Sn₃Si₅GeC₃ in Cm (under biaxial strain of -3% in the (001) plane) was studied in HSE06, where its cell volume per atom equals 17.2 A^3/atom.
Ba₄CuZn in P4/mmm was studied in r2SCAN, where its cell volume per atom equals 42.1 A^3/atom.
Within MACE-MPA-0 (machine-learned potential), Sc₃MnIn₂ in P4/mmm is found to have a cell volume per atom of 21.0 A^3/atom.
In₂Ga₃P₂As₃ in Imm2 (under biaxial strain of +1% in the (001) plane) was studied in HSE06, where its cell volume per atom equals 24.2 A^3/atom.
Within SCAN+rVV10, HfZrRu₂As₂ in P4̄m2 is found to have a cell volume per atom of 18.2 A^3/atom.
Hg₂ZnSeTe₂ in Imm2 ([100] axis strained uniaxially by -1.2%) was studied in r2SCAN+D3(BJ)+SOC, where its cell volume per atom equals 30.1 A^3/atom.
VMo₂N₃ in R32 was studied in PET-MAD-S 1.6 (machine-learned potential), where its cell volume per atom equals 9.6 A^3/atom.
Within AM05, Ti₄AuGaC₂ in P6̄m2 is found to have a cell volume per atom of 13.4 A^3/atom.
Within r2SCAN+rVV10, MgZn₃Zr₄Rh₄ in I4mm ([001] axis strained uniaxially by -0.8%) is found to have a cell volume per atom of 16.4 A^3/atom.
Within LDA, indium oxide in P6₃/mmc is found to have a cell volume per atom of 13.0 A^3/atom. In experiments on In2O3 (R-3c), the volume is 12.61 Å³/atom (diffraction).
Within HSE06+D3(BJ), HfTiSe₄ in P2/m (under biaxial strain of +1% in the (100) plane) is found to have a cell volume per atom of 22.4 A^3/atom.
Within WC, Ag2PbSnCl6 in R3 is found to have a cell volume per atom of 27.0 A^3/atom.